formula; theory; average volume per atom [Å^3/atom]; expt.
face-centered cubic technetium; DFT-PBEsol; 14.0; Tc (P63/mmc): volume = 14.30 Å³/atom (diffraction)